Computed values

At the DFT (PBE) level, K2Na3Ag3Se4 (space group Cm) (-1% biaxial strain in the (001) plane) shows a volume of 28.6 Å³ per atom.
According to PBE+U, Li4CrF7 (space group F-43m) has a volume of 12.2 Å³ per atom.
According to DFT (PBE), Bi2O2Te (space group I4/mmm) has a density of states within about 0.2 eV of the Fermi level of 0.037 states/eV per atom, a shear modulus (Hill average) of 33.55 GPa, a Young's modulus (Hill average) of 86.78 GPa, an elastic constant C11 of 131.8 GPa, an elastic constant C12 of 63.80 GPa and an elastic constant C13 of 40.51 GPa.
According to MACE-MPA-0 (machine-learned potential), La2NiAl8 (space group P4/mmm) has an elastic constant C44 of 48.66 GPa.
According to DFT (PBE), a 2D form of InS (on the lattice of InSe) has an electron affinity of 5.10 eV.
According to DFT (PBEsol), Cu2MnGaSe4 (space group I-4) (-0.8% biaxial strain in the (001) plane) has a theoretical band gap of 0.00 eV.
At the GFN1-xTB (tight binding) level, NaAg4Br5 (space group C2/m) shows a lowest optical phonon at the zone centre (negative if imaginary) of 31.82 cm⁻¹.
At the DFT (PBEsol) level, Sn2CSe6 (space group C222) shows a density of 4.047 g/cm³, a mean distance to the nearest neighbour of 2.247 Å, a lattice constant a of 6.374 Å, a lattice constant b of 12.90 Å, a lattice constant c of 7.219 Å and a mean distance from the Se site to its first shell of neighbours of 2.279 Å.
At the PBEsol+SOC level, Ag6ZnSn (space group Pmm2) (at 2.5 GPa) shows a density of states within about 0.2 eV of the Fermi level of 0.328 states/eV per atom.
At the r2SCAN meta-GGA level, ZrMo3C2N2 (space group P-3m1) (+3% biaxial strain in the (11-20) plane) shows a strain normal to the (11-20) plane of -2.061 %.
According to r2SCAN meta-GGA, Sc3InAlN5 (space group R3m) (+3% biaxial strain in the (0001) plane) has a mean electron mass of 0.47 electron masses.
At the PBE+D3(BJ)-ATM level, RbGeBr2I (space group P4/mmm) (at 4 GPa) shows a volume of 31.1 Å³ per atom.
According to BLYP, Ba2Bi2O5 (space group P2_1/c) (+1.2% biaxial strain in the (001) plane) has a mean electron mass of 0.56 electron masses.
According to HSE06@PBE, HfSn3S7Se (space group P3m1) (at 1.5 GPa) has a theoretical band gap of 1.34 eV.
At the B3PW91 level, Ge2Si (space group C2/m) (+1% biaxial strain in the (001) plane, other dimensions held) shows a theoretical band gap of 1.34 eV.
According to DFT (PBEsol), CuCrO2 (space group C2/m) has a largest spin moment on one atom of 2.733 μB. As measured, CuCrO2 (R-3m) has an ordered moment of 2.8 μB (single crystal, for Cr, 5 K, neutron diffraction).
At the DFT (PBEsol) level, Ga3B3N5As (space group Cm) (+1.6% uniaxial strain along [100]) shows a volume of 11.2 Å³ per atom.
At the DFT (PBEsol) level, PbCdSSe (space group P4/mmm) shows an elastic constant C13 of 27.44 GPa, an elastic constant C33 of 144.7 GPa, an elastic constant C44 of 19.99 GPa, a Poisson's ratio (Hill average) of 0.299, a longitudinal speed of sound in a polycrystal of 3.691 km/s and a transverse speed of sound in a polycrystal of 1.976 km/s.
At the HSE06 hybrid DFT level, TlGa3AlP5 (space group R3m) shows a theoretical band gap of 1.43 eV.
According to MACE-MPA-0 (machine-learned potential), Mg4SnSiO8 (space group F-43m) (+3% biaxial strain in the (001) plane) has a volume of 11.2 Å³ per atom.
At the DFT (PBE) level, GaCu2InO4 (space group P-3m1) (remark: without LO-TO splitting) shows a top optical phonon of 691 cm⁻¹.
At the DFT (PBE) level, normal spinel Zn2SnO4 (space group Fd-3m) shows a lattice constant a of 8.745 Å, a density of 6.226 g/cm³ and a mean distance to the nearest neighbour of 2.034 Å. When it is measured, a = 8.672 Å (cubic spinel, powder, inversion parameter 0.81, XRD Rietveld refinement) and the density is 6.393 g/cm³ (spinel, X-ray density).
According to PBE+U, Sr4Fe3F14 (space group P-62m) has a volume of 14.5 Å³ per atom.
According to DFT (PBE), Ti2CO2 (space group I-4m2) (at 8 GPa) has a lowest optical phonon at the zone centre (negative if imaginary) of 150.6 cm⁻¹.
According to GFN1-xTB (tight binding), Ti5C2N3 (space group C2/m) (+0.5% biaxial strain in the (001) plane) has a volume of 9.5 Å³ per atom.
At the r2SCAN meta-GGA level, Al2O3 (space group R3m) (-0.75% biaxial strain in the (0001) plane) shows a theoretical band gap of 5.22 eV. When unstrained Al2O3 (α (sapphire), R-3c) is measured, the band gap is 8.8 eV.
According to BKS (force field), orthorhombic tridymite (SiO2) (space group C222_1) (-1% biaxial strain in the (001) plane) has a lowest optical phonon at the zone centre (negative if imaginary) of 42.20 cm⁻¹.
At the RPBE level, SnZnTe2 (space group R-3m) shows a density of states within about 0.2 eV of the Fermi level of 0.241 states/eV per atom, a mean Fermi velocity of 6.283 10⁵ m/s, a shear modulus (Hill average) of 19.25 GPa, a Young's modulus (Hill average) of 50.81 GPa, an elastic constant C11 of 68.57 GPa and an elastic constant C12 of 37.41 GPa.
According to DFT-LDA, NbW2MoS8 (space group P3m1) (+1% biaxial strain in the (0001) plane) (remark: doubtful) has a density of states within about 0.4 eV of the Fermi level of 0.188 states/eV per atom.
According to DFT (PBEsol), PbSnS2 (space group R-3m) (+1.5% biaxial strain in the (11-20) plane, other dimensions held) has an energy relative to the unstrained cell of 4.548 meV/atom and a mean in-plane stress, positive in tension of 1.976 GPa.
According to DFT-LDA, BiTaO4 (space group I41/a) (remark: doubtful: it includes the strain energy of another functional's geometry) has an energy relative to the Cmmm structure of -106.6 meV/atom.
According to PET-OMat-S (machine-learned potential), CdMg3O4 (space group P3m1) has a lowest optical phonon at the zone centre (negative if imaginary) of 67.39 cm⁻¹.